Simulation summary

| crystal | symmetry | experimental value | method | remark | result |
|---|---|---|---|---|---|
| ordered Sn₀.₂Ge₀.₈Se | C2/m | - | r²SCAN | - | Sn 5s electron count per atom (filled states) 1.9; mean energy of the filled tin 5s states measured from the Fermi level -6.52 eV; Sn 5p electron count per atom (filled states) 1.8; Ge 4s electron count per atom (filled states) 1.9; mean energy of the filled germanium 4s states measured from the Fermi level -7.72 eV; Ge 4p electron count per atom (filled states) 1.9 |
| Fr₂VCl₅ (francium vanadium chloride) | P4/mmm | - | r²SCAN+U+rVV10 | - | enthalpy of formation -1.9 eV/atom |
| LiCd₂GaSe₄ (lithium cadmium gallium selenide) | I-4 | - | r²SCAN+rVV10 | - | valence-band separation E_v1 − E_v2 0.00 eV |
| BaCaSn3 | Cmcm | - | r²SCAN | - | enthalpy of formation -0.7 eV/atom |
| Ca5FeSi6O18 | P-1 | - | r²SCAN+U | - | bulk modulus K 106 GPa |
| Fr₂VCl₆ (francium vanadium chloride) | I4/mmm | - | r²SCAN+U+rVV10 | - | magnitude of the spin contribution to the vanadium magnetic moment in the presence of SOC 0.98 Bohr magnetons; net spin moment with SOC 1.00 μB per formula unit |
| Mg-Ni-Cu compound MgNiCu₂ | P4/mmm | - | r²SCAN | metallic, and in good metals electrons carry most of the heat | B/G 2.02; compressional wave velocity 5.48 km s⁻¹; v_t 3.00 km s⁻¹; average sound speed v_avg 3.34 km s⁻¹; T_D 430 K; minimum phonon thermal conductivity 1.2 W/m-K |
| Zr-Pd-Al compound ZrPdAl₂ | Cmcm | - | r²SCAN | - | Pd quadrupolar coupling constant C_Q (absolute value) 104 MHz; highest Pd NQR frequency 30.5 MHz; Al-site V_zz 1.21 ×10²¹ V/m²; asymmetry parameter η of the Al EFG tensor 0.13; Al quadrupolar coupling constant C_Q (absolute value) 4.28 MHz; highest Al NQR frequency 1.28 MHz |
| La-Mg-Ag compound LaMg₂Ag₄ | I4/mmm | - | r²SCAN | metallic, and in good metals electrons carry most of the heat | Wiedemann–Franz estimate of κ_e at T = 300 K 37 W/m-K; B/G 2.70; compressional wave velocity 3.85 km s⁻¹; v_t 1.92 km s⁻¹; average sound speed v_avg 2.15 km s⁻¹; T_D 233 K; minimum phonon thermal conductivity 0.56 W/m-K |
| Mg₂MoO₄ (magnesium molybdenum oxide) | P4₁22 | - | HSE06 | - | calculated E_g (direct) 1.88 eV |
| YbAgGe (ytterbium silver germanide) | P-62m | ordered moment 1.62 μB (for Yb, neutron diffraction) | r²SCAN | - | site-resolved magnetic moment (Yb) 0.36 Bohr magnetons |
| Ca-Mn-Ga compound CaMnGa₃ | I-4m2 | - | r²SCAN | - | avg. Bader vol. (Ca) 14.4 Å3; avg. Bader vol. (Mn) 16.2 Å3; avg. Bader vol. (Ga) 22.0 Å3 |